First-principles data

1. Sn$_{8}$S$_{3}$SeTe$_{4}$ [#166]: r2SCAN+rVV10 computed VBM–CBM gap 0.00 eV
2. zinc-blende InN, +1% uniaxial strain along [110]: DFT-LDA computed VBM–CBM gap 0.00 eV; vs experimental value: unstrained InN (zincblende, F-43m): band gap 0.61 eV (direct)
3. 2H-MoTe$_{2}$, +2.4% shear strain between [11-20] and [0001]: DFT-LDA computed VBM–CBM gap 0.74 eV; vs experimental value: unstrained MoTe2 (2H hexagonal, P63/mmc): band gap 0.83 eV
4. CsSrAs [#129]: HSE06 hybrid DFT computed VBM–CBM gap 1.64 eV
5. K$_{4}$Pd$_{2}$S$_{3}$O$_{3}$ [#8]: AM05 computed VBM–CBM gap 0.56 eV
6. Sc$_{3}$Pb [#221]: DFT-LDA computed VBM–CBM gap 0.00 eV
7. wurtzite BP [P63mc], +0.5% biaxial strain in the (10-10) plane: r2SCAN0 computed VBM–CBM gap 2.49 eV; vs experimental value: unstrained BP (adamantine, F-43m): band gap 2.0 eV (300 K)
8. SnF$_{3}$ [#225]: GGA-PBEsol computed VBM–CBM gap 2.72 eV
9. InGa$_{2}$SbAs$_{4}$ [#25]: HSE06 hybrid DFT computed VBM–CBM gap 0.00 eV
10. LaRh$_{2}$SiAs [#107]: GGA-PBEsol computed VBM–CBM gap 0.00 eV
11. Hf$_{3}$ScN [#63]: HSE06 hybrid DFT computed VBM–CBM gap 0.00 eV
12. CsPbBr3 [R-3c], +3% biaxial strain in the (0001) plane: HSE06 hybrid DFT computed VBM–CBM gap 2.61 eV
13. Au$_{2}$Al [#140], on the lattice of Au2In: HSEsol computed VBM–CBM gap 0.00 eV; vs experimental value: unstrained Au2Al (phase not stated): band gap 0 eV (metallic, no gap)
14. Mg$_{2}$ScAg$_{3}$ [#123]: GGA-PBEsol computed VBM–CBM gap 0.00 eV
15. Cd$_{3}$Pd$_{3}$Zn$_{2}$ [#71]: HISS computed VBM–CBM gap 0.00 eV
16. Sr$_{3}$InO [#221], +2% biaxial strain in the (001) plane, other dimensions held: HSE06 hybrid DFT computed VBM–CBM gap 0.00 eV